tetragonal ordered Sn0.5Ge0.5 [#119], ε_[110] = +2%, uniaxial by DFT-PBE → average volume per atom 24.1 A^3/atom
O3-type NaRuO2, ε_[0001] = -1.5%, uniaxial by DFT-PBE (remark: without LO-TO splitting) → maximum zone-center phonon frequency (no LO-TO splitting) 464 cm⁻¹
monoclinic ZrSi2O6 [#5], ε_[100] = +1%, uniaxial by PET-OMAD-S (machine-learned potential) → average volume per atom 15.7 A^3/atom
Cu2PBr [P-6m2], at 6 GPa by optB88-vdW → average volume per atom 19.0 A^3/atom
rock-salt HfN [Fm-3m] by MS2 → E_form -1.85 eV atom⁻¹; vs experiment: formation enthalpy -88.2 kcal/mol (B1, 298 K)
Ca6PSbCl6 [P4/mmm] by DFT-PBE → lowest q = 0 optical phonon frequency ν_opt (minus sign if imaginary) 54.65 cm⁻¹, average high-frequency dielectric constant 4.464, n_avg (long-wavelength limit, mean over directions) 2.113
monoclinic ordered GeS0.25Se0.25Te0.5 [#6] by DFT-PBEsol → E_form -0.15 eV atom⁻¹
monoclinic Ba2TiVO6 [#15] by PBE+U → unit-cell parameter a 9.877 Å, unit-cell edge length b 5.711 Å, length of lattice vector c 9.879 Å, β angle of the conventional unit cell 109.6 deg
rhombohedral Ti3VWC5 [#160] by PET-OMAD-S (machine-learned potential) → average volume per atom 9.7 A^3/atom
MoO2, free-standing 2D crystal by HSE06@PBE → calculated band-gap energy 1.67 eV
trigonal MnSiSb2 [#156], -1.5% (0001) biaxial strain by DFT (LDA) → strain perpendicular to the (0001) plane 0.933 %
monoclinic HfPtS4 [#10] by PBE+D3(BJ) → electron band mass 0.43 m_e
monoclinic W4FeNiB4 [#12], +1.5% (100) biaxial strain by DFT-PBE → density of states within about 0.2 eV of the Fermi energy 0.395 states/eV per atom
3C-SiC, under an applied pressure of 10 GPa by GW (G0W0 from PBE) → calculated band-gap energy 2.21 eV; vs experiment: SiC (F-43m) at ambient pressure: band gap 2.3 eV
ZnSnO3 [R32], +1.2% biaxial strain in the (0001) plane by RPBE → calculated band-gap energy 1.01 eV; vs experiment: unstrained ZnSnO3 (R-3): band gap 3.7 eV (powder, optical absorption)
orthorhombic NbNiGe [#62] by DFT-PBE → average volume per atom 14.5 A^3/atom